Calculated properties

With DD-RSH-CAM, we obtain for potassium calcium arsenide (KCaAs) (space group P4/nmm, No. 129) a theoretical band-gap energy of 2.32 eV.
With DD-RSH-CAM, we obtain for CdSiF6 (space group R-3, No. 148) a theoretical band-gap energy of 12.23 eV.
Calculations on SiGe (space group P-6m2, No. 187) (external pressure of 3 GPa) with M06-SX yield a theoretical band-gap energy of 0.79 eV. As measured, Si0.5Ge0.5 (alloy, amorphous) has an optical gap of 1.43 eV (film, hydrogenated a-Si,Ge:H, about 50 at.% Ge, magnetron sputtered, Tauc plot).
Calculations on CSi3 (space group C2/m, No. 12) with GFN1-xTB (tight binding) yield a theoretical band-gap energy of 0.00 eV.
With HSE06 hybrid DFT, we obtain for In4AuSb2As3 (space group Imm2, No. 44) a theoretical band-gap energy of 0.00 eV.
With HSE06 hybrid DFT, we obtain for scandium aluminum nitride (Sc2AlN3) (space group I4/mmm, No. 139) (uniaxial strain ∥ [001]: +0.75%) a theoretical band-gap energy of 1.35 eV.
With HSE06 hybrid DFT, we obtain for scandium titanium tin nitride (Sc2TiSnN) (space group P4/mmm, No. 123) a theoretical band-gap energy of 0.00 eV.
With r2SCAN meta-GGA, we obtain for BeO (space group P42/mnm) (+2.4% biaxial strain in the (001) plane, other dimensions held) a theoretical band-gap energy of 7.62 eV. In experiments on unstrained BeO (P63mc), the band gap is 10.4 eV.
With HSE06 hybrid DFT, we obtain for Ba2Nb2Se2OF2 (space group I4/mmm, No. 139) a theoretical band-gap energy of 0.00 eV.
Calculations on CdZn3S3Te (space group Cm, No. 8) (uniaxial strain ∥ [100]: +1.5%) with HSE06 hybrid DFT yield a theoretical band-gap energy of 1.14 eV.
Calculations on MgZn2C3N6 (space group C2/m) with HSE06 hybrid DFT yield a theoretical band-gap energy of 3.69 eV.
With RS-DDH, we obtain for potassium yttrium scandium telluride (K2YScTe4) (space group P2/m, No. 10) a theoretical band-gap energy of 1.92 eV.
Calculations on NaMgTlF4 (space group I4mm) with r2SCAN meta-GGA yield a theoretical band-gap energy of 4.12 eV.
With rev-vdW-DF2, we obtain for Mo3S4Se2 (space group P3m1, No. 156) a theoretical band-gap energy of 0.00 eV.
Calculations on AgBrCl (space group P2_1/m, No. 11) with HSE03 yield a theoretical band-gap energy of 0.00 eV.
Calculations on magnesium zinc oxide (MgZnO2) (space group P3m1, No. 156) ((2+2) SL) with HSE06 hybrid DFT yield a theoretical band-gap energy of 3.34 eV. Measurements on MgZnO2 (alloy, P63mc) find a band gap of 4.5 eV (film).
Calculations on PbVO2H (space group P4/mmm, No. 123) with WC (remark: not the ground state) yield a theoretical band-gap energy of 0.00 eV.
Calculations on 1T-HfS2 (space group P-3m1, No. 164) with r2SCANh yield a theoretical band-gap energy of 1.90 eV. Measurements on it find a band gap of 1.96 eV.
Calculations on Pt2SiGe3 (space group Pn-3m, No. 224) with rMS-RPBEl yield a theoretical band-gap energy of 0.00 eV.
Calculations on Cu (uniaxial strain ∥ [110]: +2%) with HISS yield a theoretical band-gap energy of 0.00 eV. In the lab, unstrained Cu (Fm-3m) shows a band gap of 0 eV (a metal, no gap).
Calculations on HgGa4P4Se (space group R3m, No. 160) with HSEsol+SOC yield a theoretical band-gap energy of 1.44 eV.
Calculations on lead selenide (PbSe2) (space group I4/mcm, No. 140) (uniaxial strain ∥ [100]: -0.75%) with sX-LDA yield a theoretical band-gap energy of 0.00 eV.
With HSE06 hybrid DFT, we obtain for AlB2As3 (space group Cm) a theoretical band-gap energy of 0.89 eV.
With HSE06 hybrid DFT, we obtain for Nb3Mo4Cu intermetallic (space group I4/mmm, No. 139) a theoretical band-gap energy of 0.00 eV.
Calculations on HfNi2Cu intermetallic (space group I4/mmm, No. 139) with HSE06 hybrid DFT yield a theoretical band-gap energy of 0.00 eV.
Calculations on Ca2Rh3Pd intermetallic (space group R-3m, No. 166) with HSE06 hybrid DFT yield a theoretical band-gap energy of 0.00 eV.
Calculations on LaYInGa intermetallic (space group P4mm, No. 99) with HISS+SOC yield a theoretical band-gap energy of 0.00 eV.
With r2SCAN+D3(BJ), we obtain for TiPt2Se3Te3 (space group P3m1, No. 156) a theoretical band-gap energy of 0.00 eV.
Calculations on Ta4Te5Se3 (space group Cm, No. 8) with HSE06+D3(BJ) yield a theoretical band-gap energy of 0.00 eV.
With N12-SX, we obtain for BaBiAsB2O7 (space group R3, No. 146) a theoretical band-gap energy of 4.70 eV.
Calculations on magnesium aluminum bismuth oxide (Mg2AlBiO6) (space group R3, No. 146) with r2SCAN0 yield a theoretical band-gap energy of 4.06 eV.
Calculations on Ti3GaC (space group Cmcm) (-1.6% uniaxial strain along [001]) with HSE06 hybrid DFT yield a theoretical band-gap energy of 0.00 eV.